First-principles data

formula  space group  system  method  result  measured
B-O$_5$V$_2$  -  -  DFT (r2SCAN)  electron effective mass 1.45 m0  -
Be$_2$S$_4$Si  I-42m  -  r2SCAN, at 300 K with vibrations  mean atomic volume at T = 300 K (r²SCAN, lattice vibrations included) 17.29 A^3/atom  -
AgAuSe  Cmme  -  hybrid DFT (HSE06)  average volume per atom 28 A^3/atom  -
BScSi  P-6m2  -  DFT-PBEsol  thermal pressure coefficient at 300 K (PBEsol) 3.58 MPa/K  -
HLi  P6$_3$/mmc  temperature: 600, bands: hse06, carriers: holes, doping: 20  phonons at Γ and the response to a field (r2SCAN)  static dielectric constant ε$_s$ (AMSET input) 12.4; polar phonon effective energy ħω_eff 138 meV  -
PtHg4  Im-3m  -  DFT-PBEsol  smallest principal value of the phonon-limited resistivity tensor at 300 K 20.61 μΩ cm; electrical resistivity anisotropy ratio (max/min) 1.00; phonon-limited electrical resistivity at 77 K from the Ziman formula 4.74 μΩ cm; temperature coefficient of resistivity (TCR) due to electron-phonon scattering at 300 K 0.34 % per K; τ$_{Drude}$(300 K) 22.1 fs; plasma frequency (PBEsol) 3.27 eV  -
GePtZn  F-43m  -  DFT (r2SCAN)  spread of SC gap Δ(k) over the FS, r2SCAN 21 %; ξ$_{clean}$ (r²SCAN) 130 nm; λ$_L$ (clean limit, r2SCAN) 37 nm; twice the first moment of the Eliashberg function α²F(ω) in r2SCAN 111 meV²; ω$_{ln}$ 5.3 meV  -
AgTe  Pnma  -  r2SCAN+rVV10  average volume per atom 26 A^3/atom  volume = 25.74 Å³/atom (diffraction)
Cl$_2$Ge$_2$Se  P-3m1  -  r2SCAN+D4  DOS effective mass of electrons m$_{de}$ 0.60 m0; smallest splitting between the lowest and next conduction bands near the conduction band minimum 0.67 eV; m*$_e$ along the lightest axis 0.23 m0; electron effective mass in the heaviest direction 7.35 m0; energy separation to the next conduction band at the CBM 0.82 eV; density of states effective mass of holes m$_{dh}$ 0.77 m0  -
Mg$_2$NiY  Cmcm  -  r2SCAN, from the optical spectrum  Drude plasma energy ħω_p 4.36 eV  -
BiClSe  Pnma  -  r2SCAN, of the electrons alone, at long wavelengths  linear birefringence 0.474; real part of the refractive index 2.833  -
Cs$_2$O$_2$  Cmce  -  DFT (r2SCAN)  density 4.71 g/cm3; energy relative to the most stable decomposition products 12 meV atom⁻¹; cohesive energy (E$_{coh}$) 2.89 eV per atom  Cs2O2 (Immm): density = 4.74 g/cm³ (powder, X-ray density)